Task: estimate the r2SCAN result for ordered LiGeAs0.5P0.5 [Pm].
Answer: mass per unit volume 3.739 g/cc, mean nearest-neighbour distance 2.532 angstrom, average distance from P to its 6 nearest neighbors 2.581 angstrom and average distance from As to its 6 nearest neighbors 2.631 angstrom

Q: What does PBEsol give for CuAu-ordered GaAlAs2 [P-4m2] (at 2 GPa)?
A: The cell volume per atom is 22.2 A^3/atom.

Q: What does AM05 give for SrAgZn2In [Imm2]?
A: The cell volume per atom is 22.3 A^3/atom.

Task: estimate the PET-MAD-S 1.6 (machine-learned potential) result for Rb2NbSeCl5 [I4mm] (P = 2 GPa).
Answer: cell volume per atom 26.4 A^3/atom

Measurements on ZnS (zincblende, F-43m) find a formation enthalpy of -206 kJ/mol (298.15 K).
Task: estimate the N12 result for ZnS [I4/m] (remark: doubtful: it includes the strain energy of another functional's geometry).
Answer: ΔHf -0.65 eV per atom

Task: estimate the r2SCAN result for RuMo3C2N2 [P-3m1].
Answer: cell volume per atom 10.0 A^3/atom

Task: estimate the GFN1-xTB (tight binding) result for Si2C [I-4m2].
Answer: cell volume per atom 14.3 A^3/atom

Task: estimate the DD-PBE0 result for LaFBrI [R3m].
Answer: calculated direct band gap 4.955 eV

Task: estimate the r2SCAN result for K4GaBr5 [I4] ((001)-plane biaxial strain: +3%).
Answer: E(ε) − E(0) 7.080 meV atom⁻¹ and direction-averaged in-plane stress σip (positive for tension) 0.986 GPa

Q: What does PBEsol give for Na2CdCl4 [Cmmm]?
A: The calculated VBM–CBM gap is 3.92 eV.

Task: estimate the PBEsol result for SbAsN6 [R3] (uniaxial strain ∥ [11-20]: +0.5%) (remark: doubtful).
Answer: εs 15.8

Task: estimate the LDA result for PtSnTe3S [P3m1] (remark: doubtful: it relaxed to a cell whose proportions differ from the given one's by over 8%).
Answer: cell volume per atom 24.1 A^3/atom

Task: estimate the GW (G₀W₀@HSE06) result for Nb2S5 [P21/m].
Answer: calculated VBM–CBM gap 1.37 eV

Task: estimate the PBEsol result for MgGa2Se4 [I-4].
Answer: ΔHf -0.76 eV per atom

Q: What does MACE-MPA-0 (machine-learned potential) give for Cd2Ga2O5 [R3m] (in the unit cell of Cd2In2O5) (remark: without LO-TO splitting)?
A: The highest optical phonon frequency at Γ is 483 1/cm.

Experiment gives unstrained WS2 (P63/mmc) a volume of 17.68 Å³/atom (diffraction).
Task: estimate the rev-vdW-DF2 result for 2H-WS2 ((0001)-plane biaxial strain: +1.5%).
Answer: cell volume per atom 18.4 A^3/atom